DFT results

cubic Tl2VCl6 [Fm-3m, #225] / r2SCAN / ρ_calc 4.832 g/cm³ / nearest-neighbor distance averaged over all atoms 2.563 angstrom / a-axis length 9.741 angstrom / average Cl nearest-neighbor distance 2.310 angstrom
monoclinic Pb4Sn2Te5Se [C2/m, #12] / HSE06 / ρ_calc 7.516 g/cm³ / nearest-neighbor distance averaged over all atoms 3.157 angstrom / a-axis length 23.53 angstrom / b-axis lattice constant 4.532 angstrom / c 7.838 angstrom / β angle of the conventional unit cell 109.5 degrees
tetragonal Hf5NbB4 [P4/m, #83] / r2SCAN / ρ_calc 12.01 g/cm³ / nearest-neighbor distance averaged over all atoms 2.276 angstrom / a-axis length 6.421 angstrom / c 3.450 angstrom / average nearest-neighbor distance around Nb (CN = 6) 2.738 angstrom / average nearest-neighbor distance around Hf (CN = 6) 2.610 angstrom
Mg6ZnGa [P4/mmm] / PBEsol / ρ_calc 2.939 g/cm³ / nearest-neighbor distance averaged over all atoms 3.034 angstrom / average nearest-neighbor distance around Ga (CN = 12) 3.043 angstrom
Ba2Au5SbAs2 [P-4m2] / r2SCAN / ρ_calc 10.08 g/cm³ / nearest-neighbor distance averaged over all atoms 2.825 angstrom / a-axis length 5.089 angstrom / c 9.742 angstrom / average nearest-neighbor distance around As (CN = 4) 2.709 angstrom / average nearest-neighbor distance around Sb (CN = 4) 2.761 angstrom
tetragonal BaCaPb2Sn4O12 [P4/mmm, #123] / r2SCAN / ρ_calc 7.689 g/cm³ / nearest-neighbor distance averaged over all atoms 2.207 angstrom / a-axis length 5.773 angstrom / c 8.156 angstrom / average nearest-neighbor distance around Ba (CN = 12) 2.890 angstrom / average nearest-neighbor distance around Ca (CN = 12) 2.861 angstrom
monoclinic Hg2AlIn7Sb8Te2 [Pm, #6] / r2SCAN / ρ_calc 5.890 g/cm³ / nearest-neighbor distance averaged over all atoms 2.783 angstrom / a-axis length 7.978 angstrom / b-axis lattice constant 4.626 angstrom / c 18.98 angstrom / β angle of the conventional unit cell 97.95 degrees
orthorhombic NaAcPb2Se2S2 [Imm2, #44] / HSE06 / ρ_calc 6.528 g/cm³ / nearest-neighbor distance averaged over all atoms 2.971 angstrom / a-axis length 6.056 angstrom / b-axis lattice constant 6.150 angstrom / c 12.11 angstrom / average nearest-neighbor distance around S (CN = 6) 3.021 angstrom
monoclinic ZnGa2PoTe3 [Cm, #8] / PBEsol / ρ_calc 6.261 g/cm³ / nearest-neighbor distance averaged over all atoms 2.653 angstrom / a-axis length 8.358 angstrom / b-axis lattice constant 8.438 angstrom / c 7.268 angstrom / β angle of the conventional unit cell 124.5 degrees
trigonal YSnSbO6 [P-31m, #162] / r2SCAN / ρ_calc 5.917 g/cm³ / nearest-neighbor distance averaged over all atoms 2.049 angstrom / a-axis length 5.299 angstrom / c 9.819 angstrom / average nearest-neighbor distance around Y (CN = 3) 2.182 angstrom
monoclinic zirconium(IV) molybdate [C2/c, #15] / HSE06 / ρ_calc 4.737 g/cm³ / nearest-neighbor distance averaged over all atoms 1.819 angstrom / a-axis length 11.38 angstrom / b-axis lattice constant 8.012 angstrom / c 7.480 angstrom / β angle of the conventional unit cell 122.3 degrees [experimental value: density 4.771 g/cm³ (monoclinic, powder, X-ray density, X-ray diffraction), a = 11.433, b = 7.935, c = 7.46 Å (single crystal, single-crystal diffraction, on the paper's own axes)]
monoclinic CuAgCdI4 [C2, #5] / HSE06 / ρ_calc 5.057 g/cm³ / nearest-neighbor distance averaged over all atoms 2.703 angstrom / average nearest-neighbor distance around Ag (CN = 4) 2.864 angstrom / average nearest-neighbor distance around Cu (CN = 4) 2.646 angstrom